Simulation summary

crystal  space group  measured  theory  E_f [eV per atom]
B2 cobalt monosilicide  -  CoSi (FeSi type, P213): formation enthalpy -24 kcal/mol, or -0.52 eV/atom  r²SCAN  -0.33
SrZnC2O6  P-4n2, #118  -  r²SCAN  -1.97
Heusler TiCo2Ge  -  formation enthalpy -237.2 kJ/mol (powder, 298 K, high-temperature direct synthesis calorimetry)  r²SCAN  -0.50